Simulation summary

When Mg2GeSiN4 (110) (#31) (t_film = 8.4 Å) is calculated with DFT-HSE06, the surface energy is 1.67 J/m2.
We ran r2SCAN+rVV10+SOC on the (11-20) surface of Pb3Sn2S2Se3 (R3m) (6.3 Å film) (remark: doubtful: it includes the strain energy of another functional's geometry) and found that its surface energy is 0.52 J/m2.
We ran DFT-PBEsol on WC-type ZrSe (11-20) (t_film = 21.2 Å) and found that its surface energy is 1.69 J/m2.
When Al replacing Zn (site 4 of 4) in Zn4STe3 (#8) (x_Al = 25%) is calculated with DFT-PBEsol, the calculated widest gap near the Fermi level is 0.627 eV and the calculated gap between filled and empty levels is 0.000 eV.
We ran r2SCAN+D3(BJ)+SOC on PtZn8 (I4/mmm) (remark: doubtful: it includes the strain energy of another functional's geometry) and found that its formation energy is -0.15 eV/atom.
When a (100) film of V3C (~8 Å thick) is calculated with DFT-PBEsol, the work function is 4.53 eV.
We ran DFT-HSE06 on Ti replacing Cu in stannite CdCu2GeTe4 (site fraction 1/8) (remark: doubtful: the moment doesn't fit the electron count, so bands are partly filled on this k-mesh) and found that its calculated widest gap near the Fermi level is 0.618 eV, its calculated gap between filled and empty levels is 0.000 eV, its net spin moment of the cell is 2.25 μB and its largest spin moment on one atom is 1.608 μB.
When ZnHgSSe (110) (#17) (t_film = 8.1 Å) is calculated with DFT-r2SCAN, the surface energy is 0.26 J/m2.
When CuBaSi (100) (#129) (t_film = 8.3 Å) is calculated with rev-vdW-DF2, the work function is 3.10 eV.
When InCu3 (100) (#139) (t_film = 3.8 Å) is calculated with DFT-HSE06, the calculated band gap is 0.00 eV.
We ran DFT-PBEsol on a neutral H interstitial in PdBiTe (P213) (24-atom cell) and found that its density of states within about 0.4 eV of the Fermi level is 0.418 states/eV per atom.
When PtAg2Cu4 (R3m) is calculated with MACE-MPA-0 (machine-learned potential) (remark: without LO-TO splitting), the highest zone-center phonon frequency is 230 cm-1.
We ran DFT-PBEsol on Rb substituting for Cs (next to 2 Cs and 8 I) in Cs3LaI6 (P42/m) (1 in 12) and found that its substitution energy is 0.18 eV.
When Sn2Ag8Mg (110) (#12) (t_film = 7.9 Å) is calculated with DFT-r2SCAN, the work function is 4.22 eV.
When In substituting for Fe in Li2FeBr4 (Cmmm) (1 in 4) is calculated with DFT-r2SCAN, the net spin moment of the cell is 11 μB and the largest spin moment on one atom is 3.532 μB.
We ran DFT-PBEsol on a neutral vacancy on the C sublattice (site 3 of 6) in GeSiC3 (#8) (30-atom cell, chemical potentials of the pure elements) and found that its formation energy is -1.04 eV.
When Pd2CaSrO6 (#38) is calculated with MACE-MPA-0 (machine-learned potential), the transverse speed of sound in a polycrystal is 3.151 km/s and the elastic Debye temperature is 455.0 K.
As measured, Al5Y3O12 (Ia-3d) has a formation enthalpy of -7177 kJ/mol (298 K, calorimetry). We ran r2SCAN+rVV10 on Al5Y3O12 garnet and found that its formation energy is -3.64 eV/atom.
We ran HISS on a neutral vacancy on the O sublattice (site 2 of 6) in angelellite (Fe4As2O11) (34-site supercell) (remark: not the ground state) and found that its calculated widest gap near the Fermi level is 3.189 eV, its calculated gap between filled and empty levels is 3.189 eV, its net spin moment of the cell is 40 μB and its largest spin moment on one atom is 4.212 μB.
When Fr2HCl (#166) is calculated with DFT-HSE06, the volume is 40.9 Å³/atom.
When RhAgRb2Cl6 (110) (#225) (t_film = 7.0 Å) is calculated with DFT-HSE06, the calculated band gap is 2.15 eV.
When neutral Cu in an interstitial position in CoCr4InSe8 (#216) (28-site supercell) is calculated with DFT-HSE06, the density of states within about 0.4 eV of the Fermi level is 0.160 states/eV per atom, the spin polarisation near the Fermi level is 86.18 %, the net spin moment of the cell is 20.84 μB and the largest spin moment on one atom is 3.407 μB.
In experiments on V2O3 (R-3c), the work function is 4.9 eV (photoemission spectroscopy). We ran DFT-HSE06 on V2O3 (100) (#12) (t_film = 14.9 Å) and found that its work function is 5.02 eV.
When anti-ReO3-type Na3N is calculated with DFT-HSE06, the density of states within about 0.4 eV of the Fermi level is 0.611 states/eV per atom.